First-principles data

orthorhombic CaAuCd₂ in Cmcm by anisotropic Eliashberg theory in PBEsol → superconducting transition temperature from anisotropic Eliashberg theory 0.0 K
triclinic Sb₃AsO₆ in P-1 by r2SCAN+rVV10 → enthalpy of formation -1.38 eV per atom
tetragonal Hg₂GeSe₄ in I-4 by an optimally tuned hybrid (PBE-based, with a spin-orbit correction) → calculated optimally tuned hybrid-functional separation between the lowest direct gap and the fundamental gap 0.00 eV
orthorhombic Ba₂BiAs₂ in Immm by PBE+D3 → cell volume per atom 30.8 Å^3/atom
orthorhombic Sb(NH₂)Se in Immm by r2SCAN+rVV10 → crystal density 4.38 g/cm³, E_compound − E_competing phases 99 meV per atom, cohesive energy of the solid 3.18 eV per atom
orthorhombic caesium perchlorate by r2SCAN → enthalpy of formation -0.75 eV per atom [lab value: formation enthalpy -443.1 kJ/mol (298 K)]
rhombohedral ordered Ga₁.₅Al₀.₅O₃ in R3, start: r²SCAN by G0W0 from r2SCAN → minimum direct gap from r²SCAN-based G₀W₀ 6.27 eV, lowest direct bandgap relative to the fundamental bandgap (one-shot GW from r2SCAN) 0.20 eV [lab value: Ga1.5Al0.5O3 (alloy, monoclinic beta, C2/m): band gap 5.15 eV (film, XPS energy loss onset)]
orthorhombic YOsH₃ in Cmcm by PBEsol → cell volume per atom 9.9 Å^3/atom
cubic LiMgPt₂ in Fm-3m by r2SCAN → electrical resistivity due to phonon scattering at 300 K in the direction of highest conductivity, calculated with r²SCAN 3.38 micro-ohm cm, resistivity anisotropy ρ_max/ρ_min (r2SCAN) 1, r2SCAN electron-phonon resistivity at 77 K in the Ziman approximation 0.68 micro-ohm cm, r2SCAN relative temperature coefficient of the electron-phonon resistivity, d(ln ρ)/dT, at 300 K 0.36 % per K, r2SCAN Drude scattering time τ at 300 K 26.8 fs, plasma energy ħω_p (r2SCAN) 7.36 eV
trigonal PdIn₂Te₃ in P-3m1 by PBEsol → crystal density 7.63 g/cm³, density of states at the Fermi level 0.55 per eV per atom
elpasolite Rb₂NaScF₆ by r2SCAN → net magnetization 0.00 μB/atom
rhombohedral RbLuS₂ in R-3m by r2SCAN, of the electrons alone → Δn 0.213, optical index n 2.138
hexagonal KSrAu₂Sb₂ in P-6m2 by PBEsol → 300 K nanowire resistivity for a square cross section 8 nm on a side 36.2 micro-ohm cm
tetragonal SrZrV₂O₈ in I-4, temperature: 300 by Boltzmann equation in PBEsol → mean phonon contribution to the thermal conductivity κ_ph (300 K, PBEsol) 2.46 W m-1 K-1
half-Heusler MgPtSb in F-43m by r2SCAN → lowest plasma energy E_p over electric-field directions 6.26 eV, solar absorptance α_s (flat surface) 40 %, daylight transmittance at a film thickness of 200 nm 1 %
tetragonal Nb₅Pd₄P₄ in I4/m by r2SCAN+rVV10 → cell volume per atom 14.9 Å^3/atom [lab value: volume 14.86 Å³/atom (295 K, diffraction)]
ThSb2 in I4/mmm by r2SCAN+rVV10 → crystal density 8.95 g/cm³, E_compound − E_competing phases 29 meV per atom, cohesive energy of the solid 4.88 eV per atom, density of states at the Fermi level 0.37 per eV per atom
orthorhombic SiCH₂Br₂ in Ima2 by r2SCAN+rVV10 → cell volume per atom 18.7 Å^3/atom
orthorhombic Na₁₁Hg₂Cd₂ in Cmm2 by r2SCAN → enthalpy of formation -0.10 eV per atom
trigonal CaCuTeI in P3m1 by HSE06+D3 → net magnetization 0.00 μB/atom
trigonal Sc₂H₂O in P-3m1 by r2SCAN → 300 K resistivity of 8-nm-wide square nanowires calculated with the r²SCAN functional 22.6 micro-ohm cm
Tl3Ag2Te6 in I4/mmm, wavelength: 633, thickness: 10 by PBEsol → b* 3, CIELAB chroma 9, solar absorptance α_s (flat surface) 43 %, daylight transmittance at a film thickness of 10 nm 54 %, width of the hyperbolic energy window 0.97 eV, polarization contrast in reflectance at 633 nm 18 points
LiWO3 in R3c by r2SCAN, from the optical spectrum → ħω_p (Drude) 4.75 eV
RbMgBO3 in P213 by HSE06 → enthalpy of formation -2.49 eV per atom
monoclinic IrICl₂ in C2/m by r2SCAN+rVV10 → cell volume per atom 25.7 Å^3/atom
cubic LuYCo₄ in F-43m by r2SCAN → largest local moment 1.47 Bohr magnetons, J_s 0.53 T, absolute DOS spin polarization at E_F 70 %, min(E_non-FM) − E_FM 50 meV per magnetic atom
orthorhombic strontium tin oxide in Pnma by r2SCAN → enthalpy of formation -2.48 eV per atom
tetragonal BaCu₂Sb₂ in I4/mmm by r2SCAN+rVV10, for the best-conducting or the mean polarisation (remark: above a zero of ε1 at 1.39 eV that is too damped to count) → E_pl of the lowest plasmon mode (best-conducting or average polarization) 12.53 eV
orthorhombic BiTaOF₆ in Pnma by r2SCAN, on the structure from r2SCAN, of the electrons alone, at long wavelengths → index of refraction computed with r²SCAN 1.757, r2SCAN birefringence 0.301
tetragonal MgCoGa in P4/nmm by r2SCAN (remark: the magnetic order is undecided) → net magnetization 0.00 μB/atom
3R-CaSi2 in R-3m by r2SCAN+rVV10 → enthalpy of formation -0.44 eV per atom [lab value: CaSi2 (C12, R-3m): formation enthalpy -151 kJ/mol (298 K)]
triclinic CsZrSCl₇ in P1 by r2SCAN+rVV10 → cell volume per atom 29.7 Å^3/atom